With DFT (PBEsol), we obtain for rock-salt LiH a Poisson's ratio ν_H in the Hill approximation of 0.069, a v_L (polycrystal) of 10.75 km s⁻¹, a transverse wave speed c_T in a polycrystalline solid of 7.314 km s⁻¹ and a Debye temperature from elastic wave velocities of 1193 K. In experiments on it, the Poisson's ratio is 0.106 (isotropic average of measured elastic constants), the longitudinal speed of sound is 10.05 km/s (polycrystal, 298 K, 7Li isotope, ultrasound), the transverse speed of sound is 6.83 km/s (polycrystal, 298 K, 7Li isotope, Voigt average of single-crystal constants, ultrasound) and the Debye temperature is 953 K (0 to 300 K, calorimetric, 7LiH, average over temperature range).
Calculations on B2 ZnAu with r2SCAN meta-GGA yield a Poisson's ratio ν_H in the Hill approximation of 0.415.
With optB86b-vdW, we obtain for zinc-blende ScN a Poisson's ratio ν_H in the Hill approximation of 0.365, a v_L (polycrystal) of 7.756 km s⁻¹, a transverse wave speed c_T in a polycrystalline solid of 3.577 km s⁻¹ and a Debye temperature from elastic wave velocities of 492.8 K. Experimentally, ScN (Fm-3m) has a Debye temperature of 721 K.
Calculations on Sc3SnC (space group Pm-3m) with RPBE yield a Poisson's ratio ν_H in the Hill approximation of 0.176, a v_L (polycrystal) of 6.581 km s⁻¹, a transverse wave speed c_T in a polycrystalline solid of 4.128 km s⁻¹ and a Debye temperature from elastic wave velocities of 505.7 K.
Calculations on PdSe2 (space group Pa-3) with r2SCAN+rVV10 yield a Poisson's ratio ν_H in the Hill approximation of 0.410, a v_L (polycrystal) of 4.084 km s⁻¹, a transverse wave speed c_T in a polycrystalline solid of 1.592 km s⁻¹ and a Debye temperature from elastic wave velocities of 198.3 K.
Calculations on simple cubic Sn with DFT (PBEsol) yield a Poisson's ratio ν_H in the Hill approximation of 0.384. As measured, Sn (tetragonal, I41/amd) has a Poisson's ratio of 0.33 (298 K).
Calculations on zinc-blende InP (space group F-43m) with DFT (PBEsol) yield a Poisson's ratio ν_H in the Hill approximation of 0.291, an empirically predicted hardness H_V of 4.887 GPa, a v_L (polycrystal) of 4.801 km s⁻¹, a transverse wave speed c_T in a polycrystalline solid of 2.605 km s⁻¹ and a Debye temperature from elastic wave velocities of 294.5 K. Experimentally, InP (F-43m) has a Poisson's ratio of 0.36, a microindentation hardness of 4.1 GPa, a longitudinal speed of sound of 5.13 km/s, a transverse speed of sound of 3.103 km/s (zincblende, 300 K, one of two shear modes) and a Debye temperature of 321 K.
Calculations on InNaCs2F6 (space group Fm-3m) with DFT (PBE) yield a Poisson's ratio ν_H in the Hill approximation of 0.278, a v_L (polycrystal) of 3.449 km s⁻¹, a transverse wave speed c_T in a polycrystalline solid of 1.913 km s⁻¹ and a Debye temperature from elastic wave velocities of 239.2 K.
With DFT (PBE), we obtain for BaI2 (space group Fm-3m) a Poisson's ratio ν_H in the Hill approximation of 0.343, a v_L (polycrystal) of 2.510 km s⁻¹, a transverse wave speed c_T in a polycrystalline solid of 1.226 km s⁻¹ and a Debye temperature from elastic wave velocities of 112.4 K.
Calculations on Ba2PbTiO6 (space group Fm-3m) with DFT (PBE) yield a Poisson's ratio ν_H in the Hill approximation of 0.252, a v_L (polycrystal) of 5.726 km s⁻¹, a transverse wave speed c_T in a polycrystalline solid of 3.299 km s⁻¹ and a Debye temperature from elastic wave velocities of 446.8 K.
Calculations on AgBr (space group F-43m) with DFT (PBEsol) yield a Poisson's ratio ν_H in the Hill approximation of 0.449, a v_L (polycrystal) of 2.781 km s⁻¹, a transverse wave speed c_T in a polycrystalline solid of 0.846 km s⁻¹ and a Debye temperature from elastic wave velocities of 93.47 K. Experiment gives AgBr (Fm-3m) a Poisson's ratio of 0.401 (treated as isotropic solid), a longitudinal speed of sound of 3.06 km/s (low temperature, LA phonon velocity near zone centre) and a Debye temperature of 140 K (calorimetric, fit at T near theta/2).
Calculations on antifluorite Rb2O with rev-vdW-DF2 yield a Poisson's ratio ν_H in the Hill approximation of 0.334.
Calculations on AuCu3-type YSn3 (space group Pm-3m) with DFT (PBE) yield a Poisson's ratio ν_H in the Hill approximation of 0.370, a v_L (polycrystal) of 3.351 km s⁻¹, a transverse wave speed c_T in a polycrystalline solid of 1.520 km s⁻¹ and a Debye temperature from elastic wave velocities of 171.4 K. In the lab, YSn3 (Pm-3m) shows a Debye temperature of 210 K (calorimetric).
With DFT (PBE), we obtain for rock-salt YSb a Poisson's ratio ν_H in the Hill approximation of 0.261, a v_L (polycrystal) of 4.305 km s⁻¹, a transverse wave speed c_T in a polycrystalline solid of 2.449 km s⁻¹ and a Debye temperature from elastic wave velocities of 261.4 K.
With DFT (PBE), we obtain for In2BaSbP (space group P6_3mc) (remark: doubtful) a Poisson's ratio ν_H in the Hill approximation of 0.244, a transverse wave speed c_T in a polycrystalline solid of 2.097 km s⁻¹ and a Debye temperature from elastic wave velocities of 215.8 K.
Calculations on cubic ZrBaO3 (starting from the R3m structure) with rigid-ion Morse (force field) yield a Poisson's ratio ν_H in the Hill approximation of 0.258, a v_L (polycrystal) of 7.170 km s⁻¹, a transverse wave speed c_T in a polycrystalline solid of 4.096 km s⁻¹ and a Debye temperature from elastic wave velocities of 552.2 K. When it is measured, the Poisson's ratio is 0.31 and the Debye temperature is 544 K (from elastic constants, ultrasonic pulse echo).
With optB88-vdW, we obtain for Zn4Se3S (space group Pm-3m) a Poisson's ratio ν_H in the Hill approximation of 0.268, a v_L (polycrystal) of 4.746 km s⁻¹, a transverse wave speed c_T in a polycrystalline solid of 2.672 km s⁻¹ and a Debye temperature from elastic wave velocities of 331.7 K.
Calculations on half-Heusler NiScSb with DFT (PBE) yield a Poisson's ratio ν_H in the Hill approximation of 0.235, a v_L (polycrystal) of 5.431 km s⁻¹, a transverse wave speed c_T in a polycrystalline solid of 3.197 km s⁻¹ and a Debye temperature from elastic wave velocities of 395.4 K.
Calculations on Al2Ba (space group Fd-3m) (constrained to the CaAl2 lattice) with r2SCAN meta-GGA yield a Poisson's ratio ν_H in the Hill approximation of 0.248, a v_L (polycrystal) of 5.693 km s⁻¹, a transverse wave speed c_T in a polycrystalline solid of 3.294 km s⁻¹ and a Debye temperature from elastic wave velocities of 393.2 K.
With DFT-LDA, we obtain for AlP (space group F-43m) (constrained to the AlAs lattice) a Poisson's ratio ν_H in the Hill approximation of 0.177, a v_L (polycrystal) of 7.306 km s⁻¹, a transverse wave speed c_T in a polycrystalline solid of 4.578 km s⁻¹ and a Debye temperature from elastic wave velocities of 532.6 K. As measured, unstrained AlP (F-43m) has a Debye temperature of 687 K (300 K).
Calculations on Ge2SiN4 (space group Fd-3m) with DFT (PBEsol) yield a Poisson's ratio ν_H in the Hill approximation of 0.199, an empirically predicted hardness H_V of 29.60 GPa, a v_L (polycrystal) of 9.495 km s⁻¹, a transverse wave speed c_T in a polycrystalline solid of 5.818 km s⁻¹ and a Debye temperature from elastic wave velocities of 906.2 K.
With DFT (PBEsol), we obtain for ordered Ba0.5Sr0.5HfO3 (space group Fm-3m) a Poisson's ratio ν_H in the Hill approximation of 0.246, a v_L (polycrystal) of 6.307 km s⁻¹, a transverse wave speed c_T in a polycrystalline solid of 3.659 km s⁻¹ and a Debye temperature from elastic wave velocities of 501.6 K.
Calculations on rutile VO2 (space group P42/mnm) with DFT (PBE) yield a Poisson's ratio ν_H in the Hill approximation of 0.279, a v_L (polycrystal) of 9.101 km s⁻¹, a transverse wave speed c_T in a polycrystalline solid of 5.041 km s⁻¹ and a Debye temperature from elastic wave velocities of 777.6 K. In experiments on VO2.00 (alloy), the Debye temperature is 700 K (powder, calorimetric, from heat capacity at 150 K, semiconducting phase).
Calculations on galena (PbS) (space group Fm-3m) with MS2 yield a Poisson's ratio ν_H in the Hill approximation of 0.273, a v_L (polycrystal) of 3.723 km s⁻¹, a transverse wave speed c_T in a polycrystalline solid of 2.081 km s⁻¹ and a Debye temperature from elastic wave velocities of 232.8 K. Experimentally, it has a Poisson's ratio of 0.27 (polycrystal), a longitudinal speed of sound of 3.77 km/s (galena, mean value for mineral), a transverse speed of sound of 1900 m/s (300 K, ultrasonic pulse-echo) and a Debye temperature of 220 K (calorimetric, average over 20-260 K).
Calculations on Ga2S3 (space group P-3m1) with PBE+D3(BJ) (remark: doubtful) yield a Poisson's ratio ν_H in the Hill approximation of 0.283.
Calculations on OsS2 (space group Pa-3) (on the lattice of FeS2) with r2SCAN meta-GGA yield a Poisson's ratio ν_H in the Hill approximation of 0.283, a v_L (polycrystal) of 7.622 km s⁻¹, a transverse wave speed c_T in a polycrystalline solid of 4.194 km s⁻¹ and a Debye temperature from elastic wave velocities of 589.7 K.
With optB88-vdW, we obtain for zinc-blende AlAs (space group F-43m) a Poisson's ratio ν_H in the Hill approximation of 0.242, an empirically predicted hardness H_V of 6.303 GPa, a v_L (polycrystal) of 5.842 km s⁻¹, a transverse wave speed c_T in a polycrystalline solid of 3.407 km s⁻¹ and a Debye temperature from elastic wave velocities of 392.6 K. Measurements on AlAs (F-43m) find a Poisson's ratio of 0.26 (zincblende), a microindentation hardness of 500 kgf/mm² (sphalerite, 50 g load), a longitudinal speed of sound of 5.7 km/s (approximate, derived from GaAs/AlAs superlattice line frequencies with elastic model, along growth axis, Raman folded acoustic phonons) and a Debye temperature of 417 K (cubic, 300 K).
With DFT (PBE), we obtain for rock-salt HfN a Poisson's ratio ν_H in the Hill approximation of 0.255, a v_L (polycrystal) of 5.939 km s⁻¹, a transverse wave speed c_T in a polycrystalline solid of 3.404 km s⁻¹ and a Debye temperature from elastic wave velocities of 496.6 K. Experiment gives it a Poisson's ratio of 0.28 (sound velocity) and a Debye temperature of 421 K (B1, calorimetric, computed per mole of metal atoms, not per mole of all atoms, low-temperature specific heat).
Calculations on cubic perovskite HfSrO3 with DFT (PBE) yield a Poisson's ratio ν_H in the Hill approximation of 0.246, a v_L (polycrystal) of 6.347 km s⁻¹, a transverse wave speed c_T in a polycrystalline solid of 3.684 km s⁻¹ and a Debye temperature from elastic wave velocities of 502.9 K. Experimentally, HfSrO3 (orthorhombic perovskite, Pnma) has a longitudinal speed of sound of 6118 m/s, or 6.118 km/s (ceramic, 298 K, 91% dense, ultrasonic pulse-echo), a transverse speed of sound of 3531 m/s (ceramic, 298 K, 91% dense, ultrasonic pulse-echo) and a Debye temperature of 490 K (ceramic, from elastic constants, 91% dense, ultrasonic pulse-echo).
With DFT (PBE), we obtain for cinnabar HgTe (remark: doubtful) a Poisson's ratio ν_H in the Hill approximation of 0.210. In the lab, HgTe (F-43m) shows a Poisson's ratio of 0.344 (isotropic average of measured elastic constants).
With DFT (PBE), we obtain for MnLi6Cl8 (space group Fm-3m) a Poisson's ratio ν_H in the Hill approximation of 0.257, a v_L (polycrystal) of 4.714 km s⁻¹, a transverse wave speed c_T in a polycrystalline solid of 2.698 km s⁻¹ and a Debye temperature from elastic wave velocities of 336.8 K.
Calculations on rock-salt GaN (space group Fm-3m) with DFT (PBE) yield a Poisson's ratio ν_H in the Hill approximation of 0.226, a v_L (polycrystal) of 7.432 km s⁻¹, a transverse wave speed c_T in a polycrystalline solid of 4.423 km s⁻¹ and a Debye temperature from elastic wave velocities of 682.2 K. Measurements on GaN (P63mc) find a Poisson's ratio of 0.183 (298 K), a longitudinal speed of sound of 7.8 km/s (from the single-crystal elastic constants), a transverse speed of sound of 4.44 km/s (from the single-crystal elastic constants) and a Debye temperature of 600 K (298 K).